First-principles data

| Crystal | Space group | Case | Method | Volume [Å3/atom] | observed |
|---|---|---|---|---|---|
| intermetallic Ni<sub>2</sub>Al<sub>3</sub> | I4/mmm | - | PET-OMat-S (machine-learned potential) | 12.8 | - |
| monteponite (CdO) | - | -0.8% biaxial strain in the (001) plane | SevenNet-l3i5 (machine-learned potential) | 13.6 | unstrained CdO (Fm-3m): volume 12.94 Å³/atom (diffraction) |
| spinel CdIn<sub>2</sub>O<sub>4</sub> | Fd-3m | at 4 GPa | GGA-PBEsol | 13.5 | CdIn2O4 (Fd-3m) at ambient pressure: volume 13.75 Å³/atom (diffraction) |
| intermetallic NiPt<sub>6</sub>In | P4/mmm | - | MACE-MPA-0 (machine-learned potential) | 15.6 | - |
| intermetallic Cd<sub>2</sub>AuZn<sub>3</sub> | R-3m | +2% biaxial strain in the (0001) plane | GGA-PBEsol | 17.2 | - |
| niobium aluminum nitride (Nb<sub>3</sub>AlN<sub>2</sub>) | P6<sub>3</sub>/mmc | - | r²SCAN | 13.1 | - |
| Sc7Ni2Te2 | Imm2 | +3% uniaxial strain along [100] | GGA-PBEsol | 21.0 | - |
| barium indium oxide (BaIn<sub>2</sub>O<sub>4</sub>) | R-3m | - | r2SCAN+D4 | 17.1 | BaIn2O4 (P21/c): volume 14.68 Å³/atom (diffraction) |
| Ge2 Ni4 Si2 Zr3 | Immm | - | HISS | 14.3 | - |
| In3 S1 Se2 | P3m1 | at 1.5 GPa | MACE-MPA-0+D3(BJ) (machine-learned potential) | 27.8 | - |
| Hg2 S6 Se1 Te1 Zn6 | Imm2 | -0.8% biaxial strain in the (001) plane | Stillinger-Weber (force field) | 22.4 | - |
| InAlW2O8 | P-3m1 | - | r²SCAN | 16.3 | - |
| Pt2 Se3 Te3 Ti1 | P31m | +1.2% biaxial strain in the (0001) plane | rev-vdW-DF2 | 24.0 | - |
| C26H18N4Ni | Cmc21 | at 4 GPa | r2SCAN+rVV10 | 7.8 | C26H18N4Ni (Cmc21) at ambient pressure: volume 9.38 Å³/atom (150 K, diffraction) |
| Zn7HgSe7Te | P3m1 | +1% uniaxial strain along [0001] | r²SCAN | 24.4 | - |
| titanium niobium germanide (Ti<sub>3</sub>Nb<sub>3</sub>Ge<sub>4</sub>) | Amm2 | -2% biaxial strain in the (001) plane | BEEF-vdW | 16.1 | - |
| indium tantalum oxide (InTaO<sub>4</sub>) | Cmcm | -0.8% biaxial strain in the (001) plane | r²SCAN | 14.6 | unstrained InTaO4 (P2/c): volume 11.98 Å³/atom (diffraction) |
| C6 Ge1 Si5 Sn2 | R3m | at 2.5 GPa | r²SCAN | 12.9 | - |
| intermetallic SrNiPb<sub>2</sub> | Cmcm | at 1.5 GPa | GGA-PBEsol | 25.3 | - |
| Cd3Zn5Se4Te4 | R3m | -0.75% uniaxial strain along [0001] | GGA-PBEsol | 27.2 | - |
| yttrium bismuth oxide (YBiO<sub>4</sub>) | I4<sub>1</sub>/amd | - | MACE-MPA-0 (machine-learned potential) | 16.2 | - |
| NiMo2Si2 | C2/m | +2% uniaxial strain along [001] | PET-OMat-S (machine-learned potential) | 13.5 | - |
| lutetium indium carbide (Lu<sub>3</sub>InC) | Pm-3m | +0.8% biaxial strain in the (110) plane | GGA-PBEsol | 21.3 | - |
| wurtzite-derived Zn<sub>2</sub>PN<sub>3</sub> | - | +2% biaxial strain in the (001) plane | GGA-PBEsol | 10.7 | - |